* CuPt-ordered In0.5Ga0.5As [#160]: PBE+D3(BJ) volume 25.8 Å³/atom
* V [#229], at a pressure of 1.5 GPa: RPBE volume 13.8 Å³/atom [lab value: V (Im-3m) at ambient pressure: volume = 13.89 Å³/atom (diffraction)]
* rock-salt YSe [#225], at a pressure of 2 GPa: PBEsol volume 22.5 Å³/atom [lab value: YSe (Fm-3m) at ambient pressure: volume = 23.19 Å³/atom (diffraction)]
* ordered InP0.5As0.5 [#40]: PBEsol volume 26.8 Å³/atom
* SnSi2CGe2 [#44], (001) plane strained biaxially by +1%: MACE-MPA-0 (machine-learned potential) (remark: doubtful: it relaxed to a cell whose proportions differ from the given one's by over 8%) volume 19.6 Å³/atom
* CaPbNb2O6 (calcium lead niobium oxide) [#123]: MACE-MPA-0 (machine-learned potential) volume 13.5 Å³/atom
* Al2AsSb [R3m]: r2SCAN volume 26.1 Å³/atom
* PbTiN2 (lead titanium nitride) [#129], (100) plane strained biaxially by -2.4%: PBEsol volume 13.7 Å³/atom
* ZrTiO4 [R-3m]: rigid-ion Morse (force field) volume 10.5 Å³/atom
* Ag2Se (silver selenide) [#19], (001) plane strained biaxially by -1.5%: r2SCAN volume 20.0 Å³/atom [lab value: unstrained Ag2Se (P212121): volume = 19.80 Å³/atom (diffraction)]
* chalcopyrite CuGaTe2: PET-OMat-S+D3(BJ) (machine-learned potential) volume 26.9 Å³/atom
* Mn-Fe-Ni compound MnFe2Ni3 [#47]: MEAM (force field) volume 11.6 Å³/atom
* zinc-blende HgSe [F-43m], +2.4% biaxial strain in the (001) plane: PET-OMat-S (machine-learned potential) volume 31.3 Å³/atom [lab value: unstrained HgSe (F-43m): volume = 28.15 Å³/atom (diffraction)]
* Sr2Mn2O5 (strontium manganese oxide) [#123], ferromagnetic: LDA volume 11.8 Å³/atom [lab value: Sr2Mn2O5 (Pbam): volume = 12.58 Å³/atom (diffraction)]
* NbWCo4 [F-43m], -1.5% uniaxial strain along [110]: MACE-MPA-0 (machine-learned potential) volume 12.3 Å³/atom
* ZnN2O6 [Pa-3], -1.5% uniaxial strain along [111]: PBEsol volume 11.6 Å³/atom
* TiHf2C2N [#156]: PBEsol volume 11.2 Å³/atom
* CaMgCl4 (calcium magnesium chloride) [#12], [010] axis strained uniaxially by +1%: PBE+D3(BJ) volume 25.0 Å³/atom
* HfZrNbN3 (hafnium zirconium niobium nitride) [#107], (110) plane strained biaxially by -1%: MACE-MPA-0 (machine-learned potential) volume 11.5 Å³/atom
* ordered Sn0.4Si0.6 [#8], (001) plane strained biaxially by -2%: PBE volume 25.8 Å³/atom
* Y2TaNbO8 (yttrium tantalum niobium oxide) [#5], [010] axis strained uniaxially by -3%: PBE volume 12.2 Å³/atom
* Ru-Co-Cu-Al compound Ru2Co2CuAl3 [#10]: PBE volume 12.6 Å³/atom
* Ga3AlAs3Sb [#6]: PBEsol volume 24.2 Å³/atom
* ordered Ge0.25Si0.75O2 [#149], P312 configuration, 38% heteroatomic pairs: MACE-MPA-0 (machine-learned potential) volume 16.8 Å³/atom